formula & symmetry & lab value & theory & remark & result \\
\hline
rhombohedral Gd$_{3}$TiO$_{6}$ & R3, no. 146 & - & r²SCAN+U & - & maximum magnetic moment on an individual atom 6.85 μ_B; magnetisation μ$_{0M}$ 0.00 T; E(lowest non-FM order) − E(FM) -11 meV per magnetic atom \\
Ru3Se5F2 & P21 & - & r²SCAN+rVV10 & - & maximum magnetic moment on an individual atom 1.06 μ_B; magnetisation μ$_{0M}$ 0.00 T; E(lowest non-FM order) − E(FM) -42 meV per magnetic atom \\
hexagonal TiCr$_{4}$B$_{10}$ & P$\bar{6}$m2, no. 187 & - & r²SCAN & - & maximum magnetic moment on an individual atom 0.62 μ_B; magnetisation μ$_{0M}$ 0.00 T; magnitude of the spin polarisation P at the Fermi energy 0.00 %; E(lowest non-FM order) − E(FM) -6 meV per magnetic atom \\
monoclinic FeMo$_{3}$O$_{6}$ & Pc, no. 7 & - & r²SCAN+U & - & maximum magnetic moment on an individual atom 3.83 μ_B; magnetisation μ$_{0M}$ 0.20 T; E(lowest non-FM order) − E(FM) -201 meV per magnetic atom \\
monoclinic NiPd$_{2}$F$_{6}$ & P2$_{1}$/c, no. 14 & - & r²SCAN+U & - & maximum magnetic moment on an individual atom 1.74 μ_B; magnetisation μ$_{0M}$ 0.00 T; E(lowest non-FM order) − E(FM) -16 meV per magnetic atom \\
orthorhombic InWO$_{4}$ & Cmmm, no. 65 & - & r²SCAN+U & the magnetic order is undecided & maximum magnetic moment on an individual atom 0.45 μ_B; magnetisation μ$_{0M}$ 0.16 T; E(lowest non-FM order) − E(FM) 0.0 meV per magnetic atom \\
α-FePO$_{4}$ & P3$_{1}$21, no. 152 & FePO4 (Pnma): ordered moment 4.15 μB (for Fe, at 2 K, by neutron diffraction, on a powder) & HSE06 & - & maximum magnetic moment on an individual atom 3.88 μ_B; magnetisation μ$_{0M}$ 0.00 T; E(lowest non-FM order) − E(FM) -15 meV per magnetic atom \\
tetragonal CsTlCrGeBr$_{6}$ & I4/m, no. 87 & - & r²SCAN+rVV10 & the magnetic order is undecided & maximum magnetic moment on an individual atom 3.58 μ_B; magnetisation μ$_{0M}$ 0.15 T; E(lowest non-FM order) − E(FM) 0.0 meV per magnetic atom \\